Formula; Symmetry; System; Theory; Remark; Result; experimental value
CrAlSe₃; #36; -; rVV10; -; volume 23 Å³ per atom; -
Hf2Ti2C3; I4/mmm; -; r2SCAN; -; volume 13 Å³ per atom; -
SrPtP2; P2/m; -; OFR2; -; mean density of states in a window of roughly ±0.2 eV centred on E_F 0.092 states/eV per atom; -
BeGa₂Te₃Se; #1; -; PBEsol; doubtful; "average high-frequency dielectric constant 10.20; long-wavelength index of refraction (isotropic average) 3.194"; -
ordered Rb₀.₇₅K₀.₂₅H; #221; -; HSE06; -; E_form -0.2 eV atom⁻¹; -
Ba₂LuO₃Cl; #129; -; PBEsol; -; "minimum optical phonon frequency ω_min at the Γ point (imaginary modes negative) 36.31 cm⁻¹; average high-frequency dielectric constant 4.047; long-wavelength index of refraction (isotropic average) 2.012; n_e − n_o 0.019"; -
ordered W₀.₅Mo₀.₅Se₂; #187; -; rVV10; -; calculated band gap 0.9 eV; W0.5Mo0.5Se2 (monolayer, P63/mmc): optical gap = 1.63 eV (monolayer, 12 K, photoluminescence)
CsLiTeCl6; P312; at 4 GPa; PBEsol; -; "minimum optical phonon frequency ω_min at the Γ point (imaginary modes negative) -40.67 cm⁻¹; average high-frequency dielectric constant 3.814; long-wavelength index of refraction (isotropic average) 1.953; n_e − n_o -0.051"; -
ZnFeP₂O₇; #1; -; HSE06; doubtful: it includes the strain energy of another functional's geometry; formation energy referenced to the C2/m phases of Fe₂P₂O₇ and Zn₂P₂O₇ -68.87 meV/atom; -
sphalerite (ZnS); -; -0.5% biaxial strain parallel to (111); PBEsol on HSE06 bands + spin-orbit coupling; -; "electron mobility (directional average, 300 K) 456.3 cm²/Vs; electron mobility at 300 K averaged over directions in the strained plane 452.5 cm²/Vs; out-of-plane electron mobility at 300 K under in-plane strain 463.8 cm²/Vs; isotropically averaged hole mobility (T = 300 K) 47.88 cm²/Vs; mean μ_p within the strained plane at T = 300 K 56.51 cm²/Vs; hole mobility perpendicular to the strained plane at 300 K 30.60 cm²/Vs"; "unstrained ZnS (zincblende, F-43m): electron mobility = 0.014 m²/(V s) (293 K); unstrained ZnS (β, zincblende, F-43m): hole mobility = 10 cm²/(V s)"
K2NiF4-type Rb₂ZnF₄; #139; -; HSE06; -; E_form -2.7 eV atom⁻¹; -
Sn3Se2I2; C2/m; -; r2SCAN+rVV10; -; "mass per unit volume 5.332 g cm⁻³; mean nearest-neighbour (NN) spacing 2.913 Å; a 14.02 Å; b-axis lattice constant 4.295 Å; length of lattice vector c 8.035 Å; β angle of the conventional unit cell 98.71 °"; -
BaPdSnSi₂; #107; -; r2SCAN; -; E_form -0.5 eV atom⁻¹; -
CaGeN; #129; uniaxial strain ∥ [001]: +1%; r2SCAN; -; "a 3.637 Å; length of lattice vector c 7.241 Å; mass per unit volume 4.393 g cm⁻³; mean nearest-neighbour (NN) spacing 2.027 Å; shortest N nearest-neighbour distance 1.840 Å; longest N–neighbour distance in the first coordination sphere 1.840 Å"; -
wolframite InTaO4; P2/c; +4.5% shear strain between [100] and [010]; HSE06; -; calculated smallest direct gap 5.466 eV; -
Zr₂VB₄; #71; -; PET-OMAD-S (machine-learned potential); -; bulk modulus 196 GPa; -
CdAl₂S₄; #111; -; PBEsol; -; "minimum optical phonon frequency ω_min at the Γ point (imaginary modes negative) 82.34 cm⁻¹; average high-frequency dielectric constant 5.300; long-wavelength index of refraction (isotropic average) 2.302; n_e − n_o -0.002"; -
Sr₂AuCu; #225; -; r2SCAN; -; resistivity ρ at 300 K 16 μΩ·cm; -
Ta2Ru2CN; Pm; -; r2SCAN+SOC; -; volume 13 Å³ per atom; -
CaPbHf2O6; Imm2; -; PBEsol; -; "mass per unit volume 8.787 g cm⁻³; mean nearest-neighbour (NN) spacing 2.144 Å; a 5.761 Å; b-axis lattice constant 8.021 Å; length of lattice vector c 5.728 Å; average nearest-neighbor distance at the 5-coordinate Ca site 2.412 Å"; -
fluorite-type PtAl2; Fm-3m; +2.4% uniaxial strain along [111]; rVV10+SOC; -; "mean density of states in a window of roughly ±0.2 eV centred on E_F 0.413 states/eV per atom; mean magnitude of the group velocity on the Fermi surface 9.138 10⁵ m/s; ΔE vs. the undeformed cell 3.488 meV/atom; uniaxial tensile stress (negative in compression) 2.543 GPa"; -
MgGeTe2; R-3m; -; AM05; without LO-TO splitting; highest Γ-point phonon frequency 216 cm⁻¹; -
BaCaBO₃F; #174; -; PBEsol; -; ε_s 14; -
BaVN₃; #63; under 4 GPa pressure; BLYP; -; volume 16 Å³ per atom; -
Li₂TaBiO₆; #146; -; MACE-MPA-0 (machine-learned potential); -; E_form -2.1 eV atom⁻¹; -
Rb3Au2I; Immm; -; PBEsol; -; volume 43 Å³ per atom; -
ZrTaGa; #129; -; HSE06; -; calculated band gap 0.0 eV; -
Mn₆FeCoNi₄; #139; -; PBEsol; -; "mass per unit volume 8.169 g cm⁻³; mean nearest-neighbour (NN) spacing 2.457 Å; a 4.040 Å; length of lattice vector c 16.91 Å; avg. distance from Fe to its 8 NNs 2.441 Å; avg. distance from Co to its 8 NNs 2.441 Å"; -
SrSnS₂; #8; -; HSE06; -; volume 27 Å³ per atom; -
La₂NiGa; #160; -; AM05; -; volume 23 Å³ per atom; -
CsRbS; #216; -; PBEsol; -; "Voigt-Reuss-Hill Poisson ratio ν_VRH 0.325; longitudinal sound velocity v_l (polycrystalline) 2.720 km s⁻¹; shear sound speed (polycrystalline) 1.386 km s⁻¹; θ_D from the mean sound velocity 134.5 K"; -
Rb₂As₂Cl₃F₅; #1; -; PBEsol; doubtful; electron effective mass m* 2.18 m0; -